With GGA-PBEsol, we obtain for the (010) orthorhombic AgHgSI surface in P212121, No. 19 (7.6 Å film) a calculated min. direct gap of 1.755 eV. Calculations on orthorhombic RhAsTe in Pca21, No. 29 with HSE yield a calculated min. direct gap of 1.461 eV. With HSE, we obtain for the (100) distorted perovskite strontium hafnium sulfide surface (3.5 Å film) a calculated min. direct gap of 1.559 eV. With HISS, we obtain for a sheet of monoclinic ZrTi2Sn2Se10 in C2/m, No. 12 (2 layers) a calculated min. direct gap of 1.277 eV. With HSE, we obtain for the (010) surface of SrV2O6 in C2/m (3.6 Å film) a calculated min. direct gap of 3.940 eV. Calculations on rhombohedral KBiSeTe in R3m, No. 160 with r2SCAN+D4 yield a calculated min. direct gap of 1.726 eV. With DFT-LDA, we obtain for the (010) monoclinic Sr2GaSbP surface in P21/m, No. 11 (8.8 Å film) a calculated min. direct gap of 0.712 eV. With HISS, we obtain for a (110) film of MgZnTe2 (about 11 Å thick, with Se for the outermost Te) a calculated min. direct gap of 2.966 eV. With GGA-PBEsol, we obtain for the (11-20) rhombohedral Mg2Pb3S4Se surface in R-3m, No. 166 (4.0 Å film) a calculated min. direct gap of 2.475 eV. With HSE, we obtain for tetragonal Ra2GeO4 in I4/mmm, No. 139 a calculated min. direct gap of 4.146 eV. With HISS, we obtain for the (11-20) trigonal MgCdZn2Te4 surface in P3m1, No. 156 (4.4 Å film) a calculated min. direct gap of 3.702 eV. Calculations on the (100) monoclinic NaAsS2 surface in C2/c, No. 15 (13.2 Å film) with HSE03 yield a calculated min. direct gap of 2.185 eV. In experiments on bulk NaAsS2 (P21/c), the band gap is 2.23 eV.